DFT results

Compound & Symmetry & System & Method & Remark & Result & expt. \\
\hline
CHf$_4$N$_3$ & Pm-3m & (001) biaxial strain, ε = -0.5% & r2SCAN & - & theoretical density 13.72 g/cm³; average nearest-neighbor distance ⟨d$_{NN}$⟩ 2.260 angstrom; shortest N–neighbor distance in the first coordination shell 2.260 angstrom; longest N–X distance (X = first-shell neighbor) 2.275 angstrom; out-of-plane strain ε$_⊥$ for the (001) orientation 0.202 % & - \\
CsF & F-43m & - & GW (G₀W₀@LDA) & - & calculated band gap 7.8 eV & CsF (rocksalt, Fm-3m): band gap 9.9 eV \\
GaSSeTl & - & atomically thin sheet & r2SCAN+D4 & doubtful & electron affinity (EA) 4.4 eV & - \\
CdO$_3$V & Cmmm & - & r2SCAN & - & V/N 16 Å³/atom & CdO3V (Pnma): volume 13.39 Å³/atom (diffraction) \\
CsCl-type AlIr & - & - & SCAN & doubtful: the average over energy may be far from the value at the Fermi level itself, and can even change the other way & DOS within ~0.2 eV of E$_F$ 0.237 states/eV per atom & - \\
LaMg$_2$Ni$_9$ & R-3m & - & PW91 & - & DOS within ~0.4 eV of E$_F$ 1.041 states/eV per atom; largest atomic spin magnetic moment 0.000 μB & - \\
FeMnNi$_3$Pd$_3$ & P-4m2 & - & SevenNet-0 (machine-learned potential) & without LO-TO splitting & highest Γ-point phonon frequency 218 cm⁻¹ & - \\
C$_2$SiTa & P3m1 & - & PBEsol & - & theoretical density 7.978 g/cm³; average nearest-neighbor distance ⟨d$_{NN}$⟩ 1.956 angstrom; length of lattice vector a 3.211 angstrom; average nearest-neighbor distance at the 4-coordinate Ta site 2.062 angstrom & - \\